First-principles data

We ran r²SCAN+D3(BJ) on Mo substituting for Ta (site 1 of 2) in 6R-TaS2 (R3m) (1 in 8) and found that its a-axis lattice constant is 3.330 Å, its lattice parameter c is 35.70 Å, its mean dopant-site bond length (CN = 6) is 2.439 Å and its volume change per atom is -0.845 %.
We ran GGA-PBEsol on the (010) NdO<sub>2</sub> surface (C2/m) (6.0 Å thin film) and found that its specific surface energy is 0.6 J m⁻².
We ran r²SCAN on tungsten substituting for tantalum (next to 4 As and 2 P) in Ta<sub>3</sub>Nb<sub>3</sub>AsP<sub>5</sub> (P1) (1-in-12 replacement) and found that its substitution energy is 1.1 eV.
We ran optB88-vdW on scandium substituting for copper in 2H delafossite CuAlO<sub>2</sub> (1-in-8 replacement) and found that its calculated largest spacing between adjacent energy levels near the Fermi level is 1.070 eV and its calculated HOMO-LUMO gap is 0.089 eV.
We ran LDA on Sc2Ga3AlN6 (C2/m) and found that its calculated largest spacing between adjacent energy levels near the Fermi level is 1.595 eV and its calculated HOMO-LUMO gap is 1.595 eV.
When Cd substituting for In in SrIr2In2 (I4/mmm) (1 in 10) is calculated with r²SCAN, the substitution energy is 0.6 eV.
We ran GGA-PBEsol on the (10-10) surface of CdGa2HfO6 (P-3m1) (8.9 Å film) and found that its specific surface energy is 0.7 J m⁻².
We ran r²SCAN on the (001) surface of Ti2W2C3 (C2/m) (5.1 Å film) and found that its vacuum work function is 4.3 eV.
When the point defect Sr(Ba) in NbCu2NdBa2O8 (P4/mmm) (1 out of 4) is calculated with GGA-PBEsol, the substitution energy is 0.2 eV.
We ran HSE06 on the (001) La<sub>3</sub>GeS<sub>2</sub> surface (Immm) (6.3 Å thin film) and found that its D(E) averaged from about 0.2 eV below to about 0.2 eV above E<sub>F</sub> is 0.371 states/eV per atom.
When the (110) Ru<sub>2</sub>Ni<sub>2</sub>Cu surface (I4/mmm) (3.7 Å thin film) is calculated with r²SCAN, the nearest-neighbor distance averaged over all atoms is 2.405 Å, the distance between the top and bottom atomic planes of the slab is 1.889 Å and the shortest interatomic distance d<sub>min</sub> is 2.404 Å.
When PdNiAuIn2 (P3m1) is calculated with MACE-MPA-0 (machine-learned potential), the minimum optical phonon frequency ω<sub>min</sub> at the Γ point (imaginary modes negative) is 64.22 cm^-1.
We ran HSE06 on the neutral hafnium vacancy in Hf<sub>4</sub>NiSi (P4/mcc) (24 atoms per supercell) and found that its D(E) averaged from about 0.4 eV below to about 0.4 eV above E<sub>F</sub> is 0.673 states/eV per atom.
We ran r²SCAN+rVV10 on P substituting for Se (site 2 of 2) in Ge3Se2Te (P3m1) (1 in 8) and found that its substitution energy is 0.9 eV.
We ran MS-PBEl on the (010) TiMoTaC<sub>3</sub> surface (C2/m) (4.6 Å thin film) and found that its D(E) averaged from about 0.2 eV below to about 0.2 eV above E<sub>F</sub> is 0.489 states/eV per atom.
We ran GGA-PBEsol on SnPb<sub>5</sub>SeTe<sub>2</sub>S<sub>3</sub> (Pm) and found that its mixing enthalpy with respect to Pm SnPb<sub>5</sub>SeTe<sub>5</sub> and Pm SnPb<sub>5</sub>SeS<sub>5</sub> is 50.99 meV/atom.
We ran LAK on Cd<sub>2</sub>SiGeP<sub>2</sub>As<sub>2</sub> (P1) (remark: doubtful: it includes the strain energy of another functional's geometry) and found that its mixing enthalpy with respect to Cc CdSiPAs and Cc CdGePAs is -0.265 meV/atom.
We ran r²SCAN on the (100) surface of InAl8 (I4/mmm) (8.8 Å film) and found that its vacuum work function is 3.8 eV.
We ran HSE06 on hafnium substituting for zirconium in ZrNiGa (P-62m) (1-in-9 replacement) and found that its D(E) averaged from about 0.4 eV below to about 0.4 eV above E<sub>F</sub> is 0.302 states/eV per atom.
When a (110) thin film of MoCr (thickness ≈ 10 Å, Fe substituted for the outermost Cr) is calculated with r²SCAN, the D(E) averaged from about 0.2 eV below to about 0.2 eV above E<sub>F</sub> is 0.855 states/eV per atom and the spin polarization ratio near the Fermi energy is 13.91 %.
We ran GGA-PBEsol on gold substituting for zinc (site 1 of 3) in EuZn<sub>11</sub> (I4<sub>1</sub>/amd) (1-in-22 replacement) and found that its D(E) averaged from about 0.4 eV below to about 0.4 eV above E<sub>F</sub> is 0.726 states/eV per atom, its spin polarization ratio near the Fermi energy is 72.01 %, its total spin moment m<sub>s</sub> of the cell is 13.82 μ_B and its maximum atom-resolved spin moment is 6.764 μ_B.
When the (110) MgTaRh<sub>2</sub> surface (P4/mmm) (6.4 Å thin film) is calculated with GGA-PBEsol, the specific surface energy is 2.0 J m⁻².
Experiment gives CoSb2O6 (P42/mnm) an optical gap of 1.82 eV (powder, UV-visible spectroscopy). When CoSb<sub>2</sub>O<sub>6</sub> (P-31m) is calculated with mTASK (remark: not the ground state), the calculated largest spacing between adjacent energy levels near the Fermi level is 1.891 eV and the calculated HOMO-LUMO gap is 1.891 eV.
We ran PET-OMat-S (machine-learned potential) on neutral nitrogen on the carbon site (site 1 of 2) in HfTi<sub>7</sub>C<sub>2</sub>N<sub>2</sub> (Pmm2) (36-atom supercell, elemental reference states) and found that its formation enthalpy is -2.1 eV.